{"compound": "wolframite-type MgWO4", "space_group": "P2/c", "method": "PBEsol", "ε(0)": 13.8, "experiment": "static permittivity = 18 (298 K, component eps11, 5-500 kHz)"}
{"compound": "Ba3SrNb2O9", "space_group": "No. 164", "method": "BEEF-vdW", "mean atomic volume [Å³/atom]": 16.3, "experiment": "Ba3SrNb2O9 (P63/mmc): volume = 16.33 Å³/atom (diffraction)"}
{"compound": "Ti2W2CN", "space_group": "No. 44", "method": "PBEsol", "mean atomic volume [Å³/atom]": 12.1}
{"compound": "AsSeI", "space_group": "No. 156", "method": "PBEsol+D3+SOC", "calculated E_g (direct) [eV]": 1.017}
{"compound": "Ba2BiSbO2Te3", "space_group": "No. 8", "method": "PBEsol", "compression modulus [GPa]": 35}
{"compound": "NbCoGa2", "space_group": "No. 123", "system": "uniaxial strain ε = -3% along [100]", "method": "HSE06", "remark": "without LO-TO splitting", "highest Γ-point phonon frequency [1/cm]": 250}
{"compound": "LuBiV2O8", "space_group": "I-4", "method": "HSE06", "lowest zone-centre optic mode frequency (negative when imaginary) [1/cm]": 64.47}
{"compound": "Mg3Zn2Cu", "space_group": "No. 65", "method": "v2-sregTM", "DOS within ~0.2 eV of E_F [states/eV per atom]": 0.289}